WC run on Mg1 Se3 Te1 Zn3 (space group P3m1, #156), (11-20) in-plane biaxial strain of +1% finished: volume per atom = 24.9 A^3/atom
DFT-r2SCAN run on Ga4 In1 Mg1 O8 (space group F-43m, #216) finished: volume per atom = 11.2 A^3/atom
SG4 run on C3 Si4 Sn3 (space group Cm, #8) finished: volume per atom = 16.1 A^3/atom
DFT-PBEsol run on Cu2 La1 Y1 (space group Fm-3m, #225) finished: volume per atom = 21.7 A^3/atom
DFT-r2SCAN run on Pt3 Ti2 (space group C2/m, #12) finished: volume per atom = 15.4 A^3/atom
DFT-PBEsol run on N1 Pd1 Ti2 (space group R-3m, #166) finished: volume per atom = 12.4 A^3/atom
DFT-PBEsol run on Ge1 Si5 (space group P3m1, #156) finished: volume per atom = 20.4 A^3/atom
DFT-HSE06 run on In3 Mg2 (space group R-3m, #166) finished: volume per atom = 24.1 A^3/atom
DFT-PBEsol run on Cd1 Cu1 (space group Pnma, #62) finished: volume per atom = 15.4 A^3/atom
OFR2 run on Sc3Pd2Ni (space group P4/mmm) finished: volume per atom = 16.9 A^3/atom
WC run on BC8 Si, at p = 2 GPa finished: volume per atom = 17.9 A^3/atom [observed: Si (Ia-3) at ambient pressure: volume 18.26 Å³/atom (diffraction)]
PET-OMAD-S (machine-learned potential) run on Ba1 O3 Ta1 (space group Pm-3m, #221) finished: volume per atom = 13.5 A^3/atom
DFT-r2SCAN run on rock-salt CdO, (001) in-plane biaxial strain of -1.2% finished: volume per atom = 12.9 A^3/atom [observed: unstrained CdO (Fm-3m): volume 12.94 Å³/atom (diffraction)]
r²SCAN+SOC run on Ag1 Au1 In2 (space group P4/mmm, #123), at p = 10 GPa finished: volume per atom = 18.6 A^3/atom
HSE06+D3 run on F (space group P63/m), at 4 GPa (remark: doubtful: two programs disagree under rVV10) finished: volume per atom = 12.8 A^3/atom
DFT-PBEsol run on Mg1 N2 Zr1 (space group I41/amd, #141), (001) in-plane biaxial strain of -3% finished: volume per atom = 10.9 A^3/atom